First-principles data

Task: estimate the r2SCAN result for nickel incorporated on the niobium sublattice (7-fold site) in Nb5Te4 (I4/m, no. 87) (substitution level 1/15).
Answer: cell length a 10.36 Å, cell length c 3.739 Å, average distance from the impurity site to the 7 nearest atoms 2.694 Å and relative variation of the volume per atom 0.263 %

Q: What does r2SCAN give for SnGe2STe2 (P3m1, no. 156)?
A: The cell length a is 4.153 Å and the cell length c is 10.94 Å.

Q: What does PBEsol give for orthorhombic lanthanum yttrium oxide?
A: The cell length a is 6.043 Å, the lattice parameter b is 8.472 Å and the cell length c is 5.841 Å.
In the lab, it shows a = 5.89, b = 6.086, c = 8.511 Å (orthorhombic perovskite, Pbnm setting, on the paper's own axes).

Task: estimate the HSE06 result for HZn2BO4 (P21, no. 4).
Answer: cell length a 5.780 Å, lattice parameter b 4.939 Å, cell length c 7.137 Å and angle β between the conventional lattice vectors a and c 100.6 degrees
When it is measured, a = 5.731, b = 4.952, c = 6.881 Å (single crystal, 293 K, single-crystal X-ray diffraction, on the paper's own axes).

Q: What does r2SCAN give for Pd substituting for Ni (5-fold site) in SrNi2Ga2 (Cmme) (1 in 12)?
A: The cell length a is 6.024 Å, the lattice parameter b is 6.043 Å, the cell length c is 9.780 Å, the average distance from the impurity site to the 5 nearest atoms is 2.601 Å and the relative variation of the volume per atom is 1.148 %.

Task: estimate the HSE06 result for scandium incorporated on the magnesium sublattice in magnesium metasilicate post-perovskite (substitution level 1/6).
Answer: cell length a 2.689 Å, lattice parameter b 9.226 Å, cell length c 6.663 Å, average distance from the impurity site to the 8 nearest atoms 2.247 Å and relative variation of the volume per atom 2.199 %

Q: What does r2SCAN give for Pb substituting for In in InSn3 (I4/mmm) (1 in 8)?
A: The cell length a is 4.981 Å, the cell length c is 8.769 Å, the average distance from the impurity site to the 12 nearest atoms is 3.442 Å and the relative variation of the volume per atom is 0.653 %.

Task: estimate the r2SCAN result for silver incorporated on the palladium sublattice in Co5Pd (P-3m1, no. 164) (12.5% Ag substitution).
Answer: cell length a 2.547 Å, cell length c 24.71 Å, average distance from the impurity site to the 12 nearest atoms 2.672 Å and relative variation of the volume per atom 0.179 %

Task: estimate the r2SCAN result for a sheet of VTaCSe2.
Answer: cell length a 3.240 Å and height difference Δz between the highest and lowest atoms 5.679 Å

Task: estimate the r2SCAN result for hafnium incorporated on the niobium sublattice in a sheet of Nb3Br8 (triniobium octabromide) (substitution level 1/9).
Answer: cell length a 7.151 Å, height difference Δz between the highest and lowest atoms 3.758 Å, average distance from the impurity site to the 8 nearest atoms 2.769 Å and relative change in area per atom 0.846 %

Task: estimate the HSE06 result for thortveitite-type In2Ge2O7 (C2/m).
Answer: cell length a 6.684 Å, lattice parameter b 8.848 Å, cell length c 4.951 Å, calculated density 5.660 g/cc, mean distance to the closest neighbouring atom 1.811 Å and angle β between the conventional lattice vectors a and c 102.6 degrees
Experimentally, it has a = 6.647, b = 8.773, c = 4.918 Å (300 K, X-ray diffraction, on the paper's own axes).

Q: What does r2SCAN+D3(BJ) give for AgNCO (P21/m, no. 11)?
A: The cell length a is 3.295 Å, the lattice parameter b is 6.150 Å, the cell length c is 5.610 Å and the angle β between the conventional lattice vectors a and c is 93.09 degrees.
Experiment gives AgNCO (P21/m) a = 5.474, b = 6.378, c = 3.417 Å (neutron powder diffraction, on the paper's own axes).

Task: estimate the PBEsol result for phosphorus incorporated on the oxygen sublattice (6-fold site) in 12R-Ba4CeMn3O12 (substitution level 1/36) (remark: not the ground state).
Answer: cell length a 5.788 Å, cell length c 28.82 Å, average distance from the impurity site to the 2 nearest atoms 2.245 Å and relative variation of the volume per atom 1.647 %

Q: What does r2SCAN give for cadmium incorporated on the manganese sublattice in CsMnTe2 (P-1, no. 2) (substitution level 1/8)?
A: The cell length a is 3.999 Å, the lattice parameter b is 7.334 Å, the cell length c is 10.70 Å, the average distance from the impurity site to the 5 nearest atoms is 2.919 Å and the relative variation of the volume per atom is 1.123 %.

Task: estimate the PBEsol result for Fe6Ge2P (P-62m, no. 189).
Answer: cell length a 6.299 Å and cell length c 3.031 Å

Task: estimate the PBEsol result for TaMn4Zn (F-43m, no. 216).
Answer: cell length a 6.622 Å

Q: What does r2SCAN give for Cu substituting for Zn in V2Ir9Zn (P4/mmm) (1 in 4)?
A: The cell length a is 3.816 Å, the cell length c is 11.45 Å, the average distance from the impurity site to the 12 nearest atoms is 2.715 Å and the relative variation of the volume per atom is -0.218 %.

Task: estimate the r2SCAN result for Bi substituting for Mg (11-fold site) in Mg9Si5 (P63/m) (1 in 18).
Answer: cell length a 7.190 Å, cell length c 12.38 Å, average distance from the impurity site to the 11 nearest atoms 3.183 Å and relative variation of the volume per atom 2.245 %

Task: estimate the PBEsol result for a (100)-oriented slab of Ta4Mo (slab thickness ca. 11 Å, Miller indices {210} referred to the underlying cubic lattice).
Answer: cell length a 3.220 Å, lattice parameter b 7.298 Å, mean distance to the closest neighbouring atom 2.707 Å and height difference Δz between the highest and lowest atoms 9.802 Å

Task: estimate the r2SCAN result for tellurium incorporated on the lead sublattice in pyrite-type lead(IV) oxide (Pa-3, no. 205) (substitution level 1/8).
Answer: cell length a 5.386 Å, average distance from the impurity site to the 6 nearest atoms 1.964 Å and relative variation of the volume per atom 0.987 %

Task: estimate the r2SCAN result for Pt substituting for Cu (9-fold site) in Sc3Cu4Sn2 (P31m) (1 in 12).
Answer: cell length a 6.680 Å, cell length c 4.192 Å, average distance from the impurity site to the 9 nearest atoms 2.649 Å and relative variation of the volume per atom 1.120 %

Q: What does r2SCAN give for La3W2N6 (I4/mmm)?
A: The cell length a is 3.998 Å and the cell length c is 20.06 Å.

Task: estimate the PBEsol result for U2IrC2 (I4/mmm, no. 139).
Answer: cell length a 3.438 Å and cell length c 12.29 Å
Measurements on it find a = 3.48, c = 12.482 Å (diffraction).

Q: What does r2SCAN give for gallium incorporated on the germanium sublattice in Nb2BGe (P63/mmc, no. 194) (substitution level 1/8)?
A: The cell length a is 3.258 Å, the cell length c is 12.97 Å, the average distance from the impurity site to the 6 nearest atoms is 2.761 Å and the relative variation of the volume per atom is 0.123 %.